LDA gives ordered In0.5AlGa0.5O3 (R3, #146) (remark: doubtful) a hole conductivity effective mass (directional harmonic mean) of 1.716 m_0. PBE predicts that neutral Hg_Zn in Hg2ZnS2Se (P3m1, #156) (24-atom cell, from the pure elements) has a formation energy of 0.95 eV. PBE predicts that C_N in BN (boron nitride) (I-4m2, #119) (under -2% of biaxial strain in the (001) plane, 1 in 16) has a calculated maximum bandgap in the neighbourhood of the Fermi energy of 3.777 eV and a calculated HOMO-LUMO gap of 0.000 eV. Measurements on undoped BN (hexagonal, P63/mmc) find a band gap of 6.4 eV (approximate). rVV10 predicts that TaMoS2Se2 (P-6m2, #187) (remark: doubtful) has a N(E) within ~0.4 eV of EF of 0.392 states/eV per atom. PET-OMAD-S (machine-learned potential) gives TaMo2SbN2 (P4mm, #99) (remark: doubtful: the cell is unstable against strain in DFT) an elastic constant C44 of 34.01 GPa, a Poisson's ratio (Hill) of 0.355, a vL (polycrystal) of 5.447 km s⁻¹, a transverse sound velocity vt of the polycrystalline aggregate of 2.582 km s⁻¹ and a Debye temperature derived from elastic moduli of 366.9 K. PBEsol predicts that the (11-20) HfNbCN surface (P3m1, #156) (6.2 Å film) has a N(E) within ~0.2 eV of EF of 0.594 states/eV per atom. LDA predicts that Li5TlIn (R3m, #160) has an atomic volume of 16.9 Å3/atom. PET-OMat-S+D3(BJ) (machine-learned potential) gives ordered Na2Se0.5S2.5 (Cm, #8) a bulk elastic modulus of 30 GPa. HSE06@PBE gives the (11-20) CuPt-ordered GaP0.5As0.5 surface (5.9 Å film) a calculated band gap Eg of 0.85 eV. When bulk GaP0.5As0.5 (alloy, F-43m) is measured, the band gap is 2.0 eV (300 K). PBE+D3(BJ) gives CuGaI4 (C2/m) (remark: without LO-TO splitting) a maximum zone-center phonon frequency (no LO-TO splitting) of 174 cm-1. r2SCAN gives a neutral H interstitial in hcp Mg (P63/mmc) (36-atom cell) a N(E) within ~0.4 eV of EF of 0.345 states/eV per atom. MACE-MPA-0 (machine-learned potential) gives Ga2LuAlO6 (R3, #146) a bulk elastic modulus of 184 GPa. PBEsol predicts that Y substituting for Ca in anhydrite (CaSO4) (Cmcm) (16.7% Y) has a unit-cell parameter a of 7.013 Å, a b of 6.183 Å, a unit-cell edge length c of 7.024 Å, an average distance from the dopant site to its 8 nearest neighbors of 2.447 Å and a relative change in volume per atom of 0.566 %. MACE-MPA-0 (machine-learned potential) predicts that ordered Cd0.25Mg0.75O (Amm2, #38) has a Debye temperature derived from elastic moduli of 401.0 K. PBEsol predicts that N_O (site 2 of 3) in SrLaAlO4 (LSAO) (I4mm, #107) (1 in 20) has a unit-cell parameter a of 3.762 Å, a unit-cell edge length c of 12.46 Å, an average nearest-neighbor distance at the doped site of 2.010 Å and a relative change in volume per atom of 0.617 %. LDA gives Cl substituting for Te (site 2 of 2) in Cd2Zn3S3Te2 (R3m) (1 in 8) (remark: doubtful: it includes the strain energy of another functional's geometry) an energy of substitution of 0.11 eV.